DFT results

Formula & Symmetry & System & observed & Theory & Remark & Result \\
\hline
ordered Si$_{0.5}$Ge$_{0.5}$ & Imm2, no. 44 & - & - & Tersoff (force field) & - & volume 21 Å³/atom \\
Zn3S2Se & I-4m2 & -1% biaxial strain in the (001) plane & - & DFT-PBEsol & without LO-TO splitting & highest zone-center phonon 326 cm-1 \\
erniggliite (Tl$_2$As$_2$SnS$_6$) & - & -1.2% (0001) biaxial strain & - & DFT (r2SCAN) & - & electron effective mass 0.40 m_e \\
TaSiCSn & Pmm2, no. 25 & - & - & PET-OMat-S (machine-learned potential) & - & volume 17 Å³/atom \\
ordered W$_{0.75}$Mo$_{0.25}$Fe$_2$ & P3m1, no. 156 & - & - & SevenNet-0 (machine-learned potential) & - & formation energy -0.1 eV/atom \\
ordered Hf$_{0.6}$Zr$_{0.4}$S$_2$ & - & 2D sheet, uniaxial ε = +1% along the shortest lattice translation & - & RPBE & - & electron affinity 5.1 eV \\
SnSi$_2$Ge$_3$ & Imm2, no. 44 & -2% uniaxial strain parallel to [010] & - & MACE-MPA-0 (machine-learned potential) & - & energy relative to the unstrained cell 2.670 meV/atom; uniaxial stress, positive in tension -1.795 GPa \\
Zr$_2$Ni$_2$GeSi$_3$ & Pm, no. 6 & in the Ti$_2$Ni$_2$GeSi$_3$ lattice & - & DFT-PBE & - & density of states within about 0.2 eV of the Fermi level 0.544 states/eV per atom \\
Al$_3$P$_2$As & P3m1, no. 156 & - & - & DFT-PBE & - & hole mass (harmonic mean over directions) 0.308 m_e \\
InTe & P6$_3$/mmc, no. 194 & - & InTe (tetragonal, I4/mcm): electron mass = 0.09 m_e & r2SCAN+rVV10+SOC & - & electron effective mass 0.28 m_e \\
MgZn3O4 & R3m & -2% uniaxial strain along [1-100] & - & MACE-MPA-0+D3(BJ) (machine-learned potential) & - & energy relative to the unstrained cell 1.692 meV/atom; uniaxial stress, positive in tension -2.120 GPa \\
Fe$_4$PtPdNi$_2$ & Pmm2, no. 25 & -3% (100) biaxial strain & - & DFT-PBEsol & - & volume 12 Å³/atom \\
4H-ZnS & P6$_3$mc, no. 186 & - & volume = 19.81 Å³/atom (4-layer polytype, diffraction) & CHGNet 0.3.0 (machine-learned potential) & - & volume 20 Å³/atom \\
TaN & P6$_3$/mmc, no. 194 & - & - & LDA+SOC & doubtful & mean Fermi velocity 4.428 10⁵ m/s \\
MgZnSiO$_4$ & Imma, no. 74 & -1.2% uniaxial strain parallel to [001] & - & DFT-PBEsol & - & longest distance from O to its first shell of neighbours 1.669 Å; mean transverse strain 0.389 % \\
La$_2$ScInO$_6$ & P2$_1$/c, no. 14 & +2.4% (001) biaxial strain & - & r2SCAN+SOC & doubtful & electron effective mass 1.34 m_e \\